DFT results

formula & space group & case & functional & remark & result & expt. \\
\hline
hexagonal NiCr$_{3}$MoZr$_{9}$ & No. 194 & - & PBE & - & cell length a 8.732 Å; unit-cell parameter c 8.134 Å & - \\
orthorhombic PtIr$_{7}$ & No. 65 & +2.4% (010) biaxial strain & GFN1-xTB (tight binding) & - & E(ε) − E(0) 17.44 meV atom⁻¹; average in-plane stress (tensile positive) 6.158 GPa & - \\
orthorhombic europium dihydride (EuH$_{2}$) & No. 62 & +1.5% (001) biaxial strain, out-of-plane dimension fixed & SCAN & - & largest local magnetic moment (spin contribution) 6.617 Bohr magnetons & - \\
trigonal BiAuTe$_{2}$ & No. 156 & - & revPBE & - & calculated band gap E$_{g}$ 0.00 eV & - \\
orthorhombic ordered Mg$_{0.5}$Zn$_{0.5}$O & No. 51 & +2% (100) biaxial strain, out-of-plane dimension fixed & PBE+D3(BJ) & - & mean nearest-neighbour distance 2.041 Å; shortest O nearest-neighbour distance 2.033 Å; longest O bond length in the first coordination shell 2.159 Å & - \\
monoclinic ordered GaP$_{0.4}$As$_{0.4}$Sb$_{0.2}$ & No. 8 & -3% (001) biaxial strain & PBE & - & calculated direct gap E$_{g}$,dir 0.669 eV & - \\
molybdenum(VI) sulfide (MoS$_{3}$) & - & atomically thin sheet, in-plane ε$_{xx}$ = ε$_{yy}$ = +1% & PBEsol & - & ionization energy 6.11 eV & - \\
layered perovskite Sr2RuO4 & I4/mmm & - & r2SCAN+rVV10 & - & average volume per atom 13.5 A^3/atom & volume = 13.56 Å³/atom (diffraction) \\
CuBiBr2I2 & P2/m & at 1.5 GPa & HSE06 & - & calculated band gap E$_{g}$ 1.38 eV & - \\
orthorhombic TiGeO$_{4}$ & No. 65 & - & PBE & - & mass density 5.022 g cm⁻³; mean nearest-neighbour distance 1.924 Å; cell length a 6.458 Å; b 6.488 Å; unit-cell parameter c 2.912 Å; mean Ti-site bond distance (CN = 6) 1.964 Å & - \\
hexagonal ScB$_{5}$N$_{6}$ & No. 189 & - & rev-vdW-DF2 & - & average volume per atom 9.4 A^3/atom & - \\
hexagonal CuLi$_{4}$AsF$_{3}$ & No. 191 & +1.5% [0001] uniaxial strain & PBEsol & - & cell length a 5.147 Å; unit-cell parameter c 4.991 Å; mass density 3.237 g cm⁻³; mean nearest-neighbour distance 1.995 Å; shortest Li nearest-neighbour distance 1.852 Å; longest Li bond length in the first coordination shell 1.852 Å & - \\
orthorhombic TiFeNaO$_{4}$ & No. 62 & - & PBE+U & - & cell length a 9.324 Å; b 3.001 Å; unit-cell parameter c 11.43 Å & - \\
monoclinic GaFeMnAs & No. 4 & - & r2SCAN & - & average DOS within approximately ±0.2 eV of the Fermi level 0.539 states/eV per atom; near-E$_{F}$ spin polarization -15.15 %; largest local magnetic moment (spin contribution) 2.541 Bohr magnetons & - \\
orthorhombic MoReTaP$_{3}$ & No. 38 & - & rVV10 & - & calculated band gap E$_{g}$ 0.00 eV & - \\
Cu4Co3Ni & P4/mmm & - & EAM (force field) & - & lowest zone-center optical phonon frequency (negative if imaginary) 74.47 cm⁻¹ & - \\
hexagonal ReNbS$_{4}$ & No. 187 & - & PBE+D3(BJ) & - & formation energy from the elements -0.80 eV atom⁻¹ & - \\
TiBr3 & - & sheet, +1.5% uniaxial strain along a shortest lattice vector & PBEsol & - & magnetic moment per atom 0.25 μB/atom & - \\
tetragonal SnInAg$_{6}$ & No. 123 & - & PET-OMat-S (machine-learned potential) & - & formation energy from the elements -0.03 eV atom⁻¹ & - \\
TiVCl6 & P-31m & - & vdW-DF-cx & doubtful: it includes the strain energy of another functional's geometry & formation energy from the elements -1.75 eV atom⁻¹ & - \\
dhcp palladium & No. 194 & - & optB88-vdW & - & average DOS within approximately ±0.2 eV of the Fermi level 2.136 states/eV per atom & - \\
orthorhombic ZnCaAsI & No. 25 & - & WC & - & conduction-band effective mass 0.19 m_e & - \\
NiCuAl & I-4m2 & - & MACE-MPA-0 (machine-learned potential) & - & formation energy from the elements 0.01 eV atom⁻¹ & - \\
K2TaSbO6 & P4/mmm & - & rSCAN & - & conduction-band effective mass 0.25 m_e & - \\